With HSE06, with r²SCAN's spin-orbit correction, we obtain for Rb2PbCdBr4Cl2 (space group P21/c) (wavelength: 266, thickness: 1200, diameter: 40, bias: 3, gap: HSE06, bands: semilocal) a computed band gap in the photodiode of 3.09 eV.
Calculations on cubic indium(III) arsenide (space group F-43m) with HSEsol, of the electrons alone, at long wavelengths yield a birefringence of 0.000 and a refractive index of 3.477. Measurements on InAs (F-43m) find a refractive index of 3.5 (zincblende, 298 K).
With r2SCAN, we obtain for CoNi (space group I41/amd) a bulk modulus of 222 GPa.
Calculations on cubic STO (space group Pm-3m) with r2SCAN yield a volume of 11.9 Å³ per atom. In the lab, SrTiO3 (Pm-3m) shows a volume of 11.85 Å³/atom (diffraction).
With Boltzmann equation in the hybrid HSE06, we obtain for yttrium mononitride (space group P63/mmc) (temperature: 300) a mean lattice thermal conductivity in HSE06 at 300 K of 45.7 W/(m K), a lattice thermal conductivity in its worst direction at 300 K by the Boltzmann equation in HSE06 of 33.81 W/(m K), a ratio of the best direction's lattice thermal conductivity to the worst's at 300 K by the Boltzmann equation in HSE06 of 2.05, a mean width of the phonons, as a share of their frequency, at 300 K by the Boltzmann equation in HSE06 of 1.40 % and a share of the lattice thermal conductivity that is tunnelling between modes at 300 K by the Boltzmann equation in HSE06 of 0.25 %.
Calculations on TlRh5S8 (space group P-1) with r2SCAN yield a shear modulus of 34 GPa and a Young's modulus of 88 GPa.
Calculations on Mg2GeO4 (space group Pnma) (temperature: 300) with Boltzmann equation in PET-MAD, on a structure that the potential relaxed and DFT didn't yield a share of the lattice thermal conductivity that is tunnelling between modes at 300 K by the Boltzmann equation in a learned potential of 5.71 %, a share of the heat-carrying phonons' scattering that is by four-phonon collisions at 300 K by the Boltzmann equation in a learned potential of 4.1 %, a free path beyond which half of the heat is carried at 300 K by the Boltzmann equation in a learned potential of 35.6 nm, a lattice thermal conductivity along a at 300 K by the Boltzmann equation in a learned potential of 4.75 W/(m K), a lattice thermal conductivity along b at 300 K by the Boltzmann equation in a learned potential of 8.87 W/(m K) and a lattice thermal conductivity along c at 300 K by the Boltzmann equation in a learned potential of 10.47 W/(m K).
With r2SCAN, we obtain for IrBe5 (space group F-43m) a bulk modulus of 183 GPa.
Calculations on ZnH2 (space group Cmce) with rev-vdW-DF2 yield a volume of 9.7 Å³ per atom.
With r²SCAN+rVV10, we obtain for TbCo3B2 (space group P6/mmm) a density of 9.27 g/cm³, an energy above competing phases of 18 meV/atom and a states at Fermi level of 0.32 per eV per atom.
Calculations on Rb2PdSnTe4 (space group I4/mcm) with r²SCAN+rVV10 yield a volume of 35.0 Å³ per atom.
Calculations on bismuth disulfide (space group C2/m) with AMSET without the carriers' screening of phonons (r²SCAN's bands fitted to HSE06's, with spin-orbit coupling) yield a share of polar phonons in the pure crystal's scattering of electrons at 600 K of 95 %, a ratio of the best axis's peak power factor with electrons at 600 K by AMSET to the worst axis's at that doping of 6.3, a peak power factor with electrons at 600 K by AMSET along the best axis of 12.9 μW/(cm K²), a conductivity with 10¹⁹ electrons per cm³ at 600 K by AMSET of 26 S/cm and a mobility with 10¹⁹ electrons per cm³ at 600 K by AMSET of 16 cm²/(V s).
Calculations on Nb2Mo (space group I4/mmm) (spin-orbit: if heavy) with anisotropic Eliashberg theory in r²SCAN yield a superconducting temperature by anisotropic Eliashberg theory in r2SCAN, with any correction for spin-orbit coupling of 2.8 K.
With HSE06, we obtain for PdGeO4 (space group P2/m) a computed least direct gap of 1.39 eV.
Calculations on Mg2AlTi9N12 (space group P2/m) with r2SCAN yield a width of the hyperbolic range of photon energy of 0.00 eV, a chroma C* of 32, a lightness L* of 61, a redness a* of 20, a yellowness b* of 25 and a least plasma energy over polarisations of 3.36 eV.
Calculations on Sr4Pt6O19 (space group I23) (wavelength: 633, thickness: 10) with PBEsol, from the optical spectrum yield a plasma energy of the free electrons of 0.83 eV.
Calculations on Sr2Pb (space group P-62m) with HSE06 with spin-orbit coupling yield an inversion energy by HSE06 (negative if inverted) of -0.40 eV.
Calculations on V6CoGa (space group P-4m2) with r2SCAN yield a shear modulus of 99 GPa and a Young's modulus of 251 GPa.
With the Bethe-Salpeter equation (on r²SCAN's bands), we obtain for Li6PdSc2O7 (space group P-1) a binding energy of the lowest singlet exciton by the Bethe-Salpeter equation of 2.310 eV, a height of the lowest singlet exciton above the lowest triplet of 450.5 meV, a separation of the lowest singlet from the first that isn't dark of 1680 meV and a height of the first bright exciton above the lowest singlet of 1744 meV.
Calculations on LuAgMgTe3 (space group R3m) with r2SCAN yield a volume of 31.9 Å³ per atom.
With phonons alone in PBEsol, with the spins held in order, at 300 K, we obtain for KMn2As2 (space group I4/mmm) (remark: relaxed again to a volume 10% smaller than its try's) a phonon-limited resistivity at 300 K of 85.24 μΩ cm and a phonon-limited mean free path of electrons at 300 K of 4.0 nm.
Calculations on BaHo2PdO5 (space group P4/mbm) (temperature: 300) with Boltzmann equation in r²SCAN yield a mean lattice thermal conductivity in r2SCAN at 300 K of 3.16 W/(m K), a lattice thermal conductivity in its worst direction at 300 K by the Boltzmann equation in r2SCAN of 2.83 W/(m K), a ratio of the best direction's lattice thermal conductivity to the worst's at 300 K by the Boltzmann equation in r2SCAN of 1.35, a mean width of the phonons, as a share of their frequency, in r2SCAN at 300 K of 3.2 % and a share of the lattice thermal conductivity that is tunnelling between modes at 300 K by the Boltzmann equation in r2SCAN of 15.00 %.
With a device simulation on DFT inputs, we obtain for Zn6Ge5SiAs12 (space group I-4) (wavelength: 630, thickness: 500, diameter: 5, bias: 0, gap: HSE06, bands: semilocal, hole mobility: 600) (remark: with an input set by hand) a mobility of holes in the photodiode of 600.0 cm²/(V s).
With r²SCAN+rVV10, we obtain for the (310) (O2)NbF6 surface (space group Immm) (remark: perhaps lowered by a distortion) a surface energy of 0.12 J/m².